DFT results

Nd2MnRhO6 (P21/c)
functional: HSE06, on the structure from r2SCAN
electronic part of the relative permittivity (ε_el): 5.78

Mg6Cu16Si7-type Nb6Ni16Ge7
functional: r²SCAN
incompressibility: 218 GPa

Y6Cu2Ag (Immm)
functional: r²SCAN
ΔH_f: -0.15 eV atom⁻¹

BaAu2SnS4(0 1 1) (C222_1)
functional: r2SCAN+rVV10
ionization energy: 5.80 eV

SiS2 (P2_1/c)
functional: rev-vdW-DF2
net spin moment: 0.00 μB per atom

Ti2V3C4 (C2/m), P at an interstitial site
functional: r²SCAN
single-atom phosphorus binding energy in the host: -1.00 eV
excess volume of the cell with one added P atom over the pristine cell: 14.5 Å^3
change in total magnetic moment of the cell on adding one P atom: 0.00 μ_B

marcasite-type NiSb2
functional: r²SCAN
crystal density: 7.92 g/cm³
decomposition energy (negative if stable): -22 meV/atom
cohesive energy: 3.44 eV atom⁻¹
electronic DOS g(E_F): 0.42 per eV per atom
expt.: density = 8 g/cm³ (nisbite, calculated from X-ray cell)

ordered V2Ga0.5Al0.5N (P-6m2)
functional: r²SCAN
incompressibility: 162 GPa

HfTi2C2 (C2/c)
functional: r²SCAN
calculated bandgap: 0.00 eV

Ni3Si4 (C2/m)
functional: r²SCAN
mean energy for a set of vacant lattice sites: 1.45 eV

HgAu2SnTe2Se2 (C2), (001) surface
functional: HSE06, as a correction to r2SCAN+rVV10
ionization energy of the lowest-energy surface (HSE06): 5.62 eV
electron affinity (EA) from the HSE06 hybrid functional: 4.07 eV

LaAgSb2 (P4/nmm)
functional: r²SCAN
remark: +1.49 eV on another face
r2SCAN-calculated adsorption energy E_ads for OOH: 2.41 eV

Sr2N (R-3m)
functional: r2SCAN+rVV10
incompressibility: 28 GPa
expt.: bulk modulus = 33 GPa (synchrotron powder XRD in a diamond-anvil cell at room temperature)

ordered Cd0.25Zn0.75Se (P-43m), neutral vacant Zn site
functional: r2SCAN+rVV10
change in total cell magnetization due to one vacancy: 0.73 μ_B

Nb2Cu3Ga(11-20) (P6_3/mmc), slab: large
functional: r²SCAN
ΔE_F* (r2SCAN): -1.794 eV

YMgZn (P-62m)
functional: RPBE
ΔE_H (RPBE): -0.78 eV

Sr8Hf7GeN16 (C2/m), non-spin-polarized
functional: r2SCANh
ΔH_f: -1.40 eV atom⁻¹

Pd5PbSb (P4/mmm)
functional: r²SCAN
crystal density: 11.44 g/cm³
decomposition energy (negative if stable): 22 meV/atom
cohesive energy: 4.06 eV atom⁻¹
electronic DOS g(E_F): 0.39 per eV per atom

RbBa2Cr2F11 (I4/mmm)
functional: r2SCAN+U
rigidity modulus: 15 GPa
Young's modulus of elasticity: 40 GPa

Au2(SeO3)2(SeO4) (Cmc2_1), P-on-Se substitution
functional: the study of a defect (r2SCAN+rVV10, along one configuration coordinate)
full width at half height of the defect luminescence band at room temperature: 0.42 eV
defect electron-phonon coupling strength (Huang-Rhys S): 15.1

GdSiB (P-6m2)
functional: r2SCAN+rVV10
volume: 15.3 Å^3/atom

double perovskite Sr2ScSbO6 (P2_1/c)
functional: HSE06
total (electronic + ionic) dielectric constant: 19.6
expt.: Sr2ScSbO6 (tetragonal): static permittivity = 12.5 (at 1 MHz)

NaGdCu6O8 (Pm-3)
functional: r2SCAN+U
crystal density: 6.68 g/cm³
decomposition energy (negative if stable): 20 meV/atom

AlV3O9 (C2/c)
functional: HSE06
calculated bandgap: 3.89 eV